Crystal	Space group	Theory	Remark	Result	lab value
Bi2WO6	Pca21	SCAN	-	volume 13.7 Å³/atom	volume = 13.55 Å³/atom (diffraction)
Re3B	Cmcm	DFT (LDA)	from a calculation that gave no moduli	elastic constant C11 644 GPa; elastic constant C12 295 GPa; elastic constant C13 289 GPa; elastic constant C33 610 GPa; elastic constant C44 -52.7 GPa; elastic constant C66 252 GPa	-
α-BeBr2	-	SCAN	-	lattice constant a 5.692 Å; lattice constant b 10.592 Å; lattice constant c 5.545 Å	a = 5.569, b = 10.405, c = 5.543 Å (diffraction, on the paper's own axes)
Ba3Gd2P4S16	Pbcn	r2SCAN+D3	-	spin moment of Gd 6.97 μB	-
cubic Cs2AgInCl6	-	DFT (r2SCAN)	-	cohesive energy 3.11 eV per atom	-
Zr2InC MAX phase	-	revPBE	-	elastic constant C33 208 GPa; elastic constant C44 70.3 GPa; elastic constant C66 91.9 GPa	-
Heusler Fe2MnSi	-	revPBE+D3	-	volume 10.5 Å³/atom	volume = 10.92 Å³/atom (diffraction)
HfB2O5	P21/c	r2SCANh	-	isotropic shear modulus 151 GPa; isotropic Young's modulus 376 GPa; isotropic Poisson's ratio 0.245; elastic constant C11 430 GPa; elastic constant C12 150 GPa; elastic constant C13 113 GPa	-
cubic SrF2	-	revPBE	-	TO phonon at Γ 176 cm⁻¹	zone-centre TO phonon = 217 cm⁻¹ (fluorite)
LuNi2B2C	I4/mmm	DFT (PBE)	-	longitudinal speed of sound 5.84 km/s; transverse speed of sound 2.97 km/s; Debye temperature 446 K	Debye temperature = 409 K (single crystal, 77 K, from elastic constants, from ultrasonic single-crystal elastic constants)
Ca3Al2Si3O12	Ia-3d	BEEF-vdW	-	elastic constant C33 287 GPa; elastic constant C44 94.7 GPa; elastic constant C66 94.7 GPa	C44 = 104.6 GPa (grossular, garnet, single crystal, 298 K, 99 mol% grossular)
Mg4Nb2O9	P-3c1	r2SCANh	of the electrons alone, at long wavelengths	refractive index 1.91; birefringence 0.0199	-